Benchmark for C4H10ClNO3 (P21)

Volume
- calculated, r2SCAN+rVV10: 9.85 Å³/atom
- lab: 10.24 Å³/atom (150 K, diffraction)